## PtS (P42/mmc), +0.5% biaxial strain in the (100) plane
DFT-PBEsol results
lattice parameter c: 6.100 Å
density: 10.25 g cm⁻³
average nearest-neighbor distance: 2.310 Å
min. Pt–1NN distance: 2.309 Å
largest Pt–ligand distance in the first coordination shell: 2.313 Å
strain perpendicular to the (100) plane: -0.490 %
experiment: unstrained PtS (P42/mmc): a = 3.47, c = 6.11 Å (X-ray powder diffraction); unstrained PtS (cooperite, P42/mmc): density = 10.254 g/cm³ (X-ray)

## CPbSiTe (R3m)
MS2 results
remark: doubtful
harmonic mean of the directional hole effective masses: 0.422 m0

## calcite-type BGaO3
DFT-PBEsol results
remark: doubtful
harmonic mean of the directional hole effective masses: 1.374 m0

## Te2Ti, ultrathin sheet
DFT (LDA) results
frequency of the lowest Γ-point optical mode (negative values denote imaginary frequencies): 96.81 cm⁻¹

## C4HfTa3 (C2/m), (100) biaxial strain, ε = +1%
DFT-r2SCAN results
lattice constant a: 10.51 Å
b lattice parameter: 3.216 Å
lattice parameter c: 5.568 Å
density: 13.80 g cm⁻³
average nearest-neighbor distance: 2.245 Å
min. Ta–1NN distance: 2.233 Å

## Ni3Rb2S4 (Fmmm), -2.25% uniaxial deformation along [010], cell otherwise fixed
vdW-DF-cx results
electron band mass: 1.10 m0

## CrI6Ti (R3)
rVV10 results
max. atomic spin moment ms: 3.058 μ_B

## ordered W0.5Mo0.5N (Pmm2), (001) biaxial strain, ε = +1%
DFT-PBEsol results
calculated bandgap energy: 0.00 eV